Experiment gives undoped Li3TaO4 (alloy, Fm-3m) a band gap of 4.65 eV. DFT (PBEsol) gives Pt_{Li} (site 3 of 3) in lithium orthotantalate (space group P2/c, no. 13) (1 in every 12 substituted) a calculated widest gap near the Fermi level of 1.095 eV and a calculated gap between filled and empty levels of 0.531 eV.

evGW0@r²SCAN gives Al3N2P (space group Cm, no. 8) a calculated widest gap near the Fermi level of 1.368 eV and a calculated gap between filled and empty levels of 1.368 eV.

Experimentally, Pb3O4 (red lead, P42/mbc) has a band gap of 2.25 eV. HSE12s predicts that Pb3O4 (space group Pbam) has a calculated widest gap near the Fermi level of 2.102 eV and a calculated gap between filled and empty levels of 2.102 eV.

DD-r²SCANH predicts that Na2H4NiSe2O10 (space group P-1, no. 2) has a calculated widest gap near the Fermi level of 7.428 eV, a calculated gap between filled and empty levels of 7.428 eV and a largest spin moment on one atom of 1.822 μB.

DD-r²SCANH gives vanadium at the Nb position in lithium orthoniobate (space group I-43m, no. 217) (1 in every 4 substituted) a calculated widest gap near the Fermi level of 5.397 eV and a calculated gap between filled and empty levels of 5.397 eV.

In experiments on Mg2GeO4 (spinel, Fd-3m), the optical gap is 5.1 eV (film, spectroscopic ellipsometry). BLYP gives Ga_{Ge} in magnesium orthogermanate (space group Imma, no. 74) (1 in every 4 substituted) a calculated widest gap near the Fermi level of 2.721 eV and a calculated gap between filled and empty levels of 0.000 eV.

r²SCAN-L gives alpha-strontium cyanamide a calculated widest gap near the Fermi level of 3.689 eV and a calculated gap between filled and empty levels of 3.689 eV.

hybrid DFT (HSE06) gives Cs4RuO4 (space group I4/m, no. 87) (remark: not the ground state) a calculated widest gap near the Fermi level of 1.938 eV, a calculated gap between filled and empty levels of 1.938 eV and a largest spin moment on one atom of 1.185 μB.

N12-SX predicts that Mn_{Li} in KLi2As (space group Pmmn, no. 59) (1 in every 32 substituted) has a calculated widest gap near the Fermi level of 0.635 eV, a net spin moment of the cell of 4 μB and a largest spin moment on one atom of 4.088 μB.

DD-PBE0 predicts that neutral Se_{S} (site 2 of 4) in Zn4S2SeTe (space group P3m1, no. 156) (48 atoms per supercell) has a calculated widest gap near the Fermi level of 1.365 eV and a calculated gap between filled and empty levels of 1.365 eV.

Experiment gives undoped MgTiO3 (geikielite, R-3) a band gap of 3.7 eV. hybrid DFT (HSE06) gives Zr_{Ti} in LiNbO3-type magnesium metatitanate (space group R3c, no. 161) (1 in every 8 substituted) a calculated widest gap near the Fermi level of 5.083 eV and a calculated gap between filled and empty levels of 5.083 eV.

hybrid DFT (HSE06) predicts that Si substituting for Sn in Cu2ZnSnS4 (space group Pmn21) (1 in 4) has a calculated widest gap near the Fermi level of 1.573 eV and a calculated gap between filled and empty levels of 1.573 eV.

When Mo3Se4 (R-3) is measured, the band gap is 0 eV (Chevrel phase, a metal, no gap). HISS predicts that Chevrel-phase Mo3Se4 has a calculated widest gap near the Fermi level of 1.711 eV and a calculated gap between filled and empty levels of 0.112 eV.

DFT (r2SCAN) predicts that TiVO4 (space group Pca2_1, no. 29) (remark: doubtful: the cells may differ in a second way, such as a distortion that only some of them made, so their differences needn't come from the stated change) has a calculated widest gap near the Fermi level of 1.162 eV and a calculated gap between filled and empty levels of 0.452 eV.

M11 gives B7P2As3Sb2 (space group R3m, no. 160) a calculated widest gap near the Fermi level of 4.708 eV and a calculated gap between filled and empty levels of 4.708 eV.

GW (G0W0 from HSE06) gives lithium niobate-type zinc metagermanate a calculated widest gap near the Fermi level of 4.521 eV and a calculated gap between filled and empty levels of 4.521 eV.

TASK gives Cd3HgSe2Te2 (space group Cm, no. 8) a calculated widest gap near the Fermi level of 1.194 eV and a calculated gap between filled and empty levels of 1.194 eV.

Experimentally, undoped Mg3N2 (Ia-3) has a band gap of 2.8 eV. DFT (r2SCAN) gives In_{Mg} in anti-bixbyite magnesium nitride (1 in every 24 substituted) a calculated widest gap near the Fermi level of 1.784 eV and a calculated gap between filled and empty levels of 0.000 eV.

r²SCAN50 gives neutral V_{O} (5-fold site) in Ba2CaMoO6 (space group C2/m, no. 12) (30 atoms per supercell) (remark: doubtful: a hybrid seldom loses a moment, so this one has probably kept a false state from its start) a calculated widest gap near the Fermi level of 3.296 eV, a calculated gap between filled and empty levels of 3.296 eV, a net spin moment of the cell of 0.000 μB and a largest spin moment on one atom of 0.610 μB.

DFT (r2SCAN) predicts that Ba_{Sc} in scandium aluminate perovskite (space group Pnma, no. 62) (1 in every 8 substituted) has a calculated widest gap near the Fermi level of 4.489 eV and a calculated gap between filled and empty levels of 0.175 eV.

As measured, Ga2Te5 (I4/m) has a smallest direct gap of 1.36 eV (film, optical absorption corrected for scattering). r²SCAN+rVV10 predicts that Ge_{Te} (4-fold site) in digallium pentatelluride (space group I4/m, no. 87) (1 in every 20 substituted) has a calculated widest gap near the Fermi level of 0.990 eV and a calculated gap between filled and empty levels of 0.990 eV.

DD-r²SCANH predicts that O substituting for F (next to 1 Mg and 2 Mn) in MgMnF4 (space group P21/c) (1 in 24) has a calculated widest gap near the Fermi level of 6.324 eV, a calculated gap between filled and empty levels of 6.324 eV, a net spin moment of the cell of 1 μB and a largest spin moment on one atom of 4.500 μB.

When MnC2N2S2 (C2/m) is measured, the band gap is 4.2 eV (powder, diffuse reflectance) and the ordered moment is 4.02 μB (for Mn, at 1.5 K, by neutron diffraction, on a powder). hybrid DFT (HSE06) predicts that MnC2N2S2 (space group P-1, no. 2) has a calculated widest gap near the Fermi level of 3.495 eV, a calculated gap between filled and empty levels of 3.495 eV and a largest spin moment on one atom of 4.022 μB.

DD-PBE0 gives neutral V_{O} in Rb5AgO2Te (space group P4/mmm, no. 123) (36 atoms per supercell) (remark: doubtful) a calculated widest gap near the Fermi level of 2.093 eV.

SOGGA11 predicts that a neutral La vacancy (site 1 of 2) in La5AlSe8 (space group I-4) (28-atom cell) has a calculated widest gap near the Fermi level of 0.957 eV and a calculated gap between filled and empty levels of 0.000 eV.

As measured, SrBi2O6 (P-31m) has an optical gap of 2.0 eV (diffuse reflectance). hybrid DFT (HSE06) gives SrBi2O6 (space group P63/mcm) a calculated widest gap near the Fermi level of 2.606 eV and a calculated gap between filled and empty levels of 2.606 eV.

hybrid DFT (HSE06) predicts that Zn_{Ag} in Ag2CdSnS2Se2 (space group Fmm2, no. 42) (25% Zn doping) has a calculated widest gap near the Fermi level of 0.757 eV and a calculated gap between filled and empty levels of 0.000 eV.

hybrid DFT (HSE06) predicts that Mg3Cd3S2Se4 (space group P3m1, no. 156) has a calculated widest gap near the Fermi level of 2.063 eV and a calculated gap between filled and empty levels of 2.063 eV.

DFT (PBEsol) predicts that a neutral O vacancy (2-fold site) in CsPO3 (space group Pnma) (40-atom cell) has a calculated widest gap near the Fermi level of 4.896 eV and a calculated gap between filled and empty levels of 4.896 eV.

DFT (PBEsol) predicts that iridium on the bismuth site in hexagonal Bi₂Ge₃O₉ (space group P6₃/m, no. 176) (1 in every 4 substituted) has a calculated widest gap near the Fermi level of 1.245 eV and a calculated gap between filled and empty levels of 1.245 eV.

DFT (r2SCAN) gives neutral V_{O} (site 1 of 4) in LiSb3O8 (space group P2_1/c, no. 14) (48 atoms per supercell) a calculated widest gap near the Fermi level of 1.953 eV and a calculated gap between filled and empty levels of 1.953 eV.

DFT (r2SCAN) gives neutral V_{As} (site 1 of 4) in Ga6AlP3As4 (space group Cm, no. 8) (42 atoms per supercell) a calculated widest gap near the Fermi level of 0.288 eV and a calculated gap between filled and empty levels of 0.000 eV.